Compound & Symmetry & Case & observed & Functional & Calculated largest spacing between adjacent energy levels near the Fermi level [eV] & Calculated gap between the highest occupied and lowest unoccupied levels [eV] \\
\hline
β-InSe & - & - & band gap 1.27 eV (300 K, optical absorption) & HSE06 & 1.252 & 1.252 \\
InMnVF6 & P312 & neutral native Mn interstitial (Mn_i), simulation box of 27 atoms & - & mBEEF & 1.428 & 0.000 \\
CdO & Pmmn & neutral O vacancy (site 1 of 2), 24-atom cell & undoped CdO (Fm-3m): band gap 0.8 eV & PBEsol & 0.350 & 0.350 \\
Zn3S2Te & P3m1 & I incorporated on the S sublattice (IS) (site 1 of 2), x_I = 12.5% & - & HSE06 & 0.984 & 0.000 \\
MgAgGaSe3 & Cm & - & - & r2SCAN & 0.741 & 0.741 \\
RbAg2PS2Se2 & C2 & neutral Se-on-S antisite defect (SeS), simulation box of 32 atoms & - & HSE06 & 1.828 & 1.828 \\
stannite-type Cu2HgSiTe4 & - & Pd incorporated on the Cu sublattice (PdCu), x_Pd = 25% & - & HSE06 & 0.406 & 0.000 \\
andalusite (Al$_{2}$SiO$_{5}$) & - & Bi at the Al position (6-fold site), 1 out of 8 & undoped Al2SiO5 (andalusite, Pnnm): band gap 9.2 eV (300 K, normal-incidence specular reflectance) & r²SCAN0 & 5.965 & 5.965 \\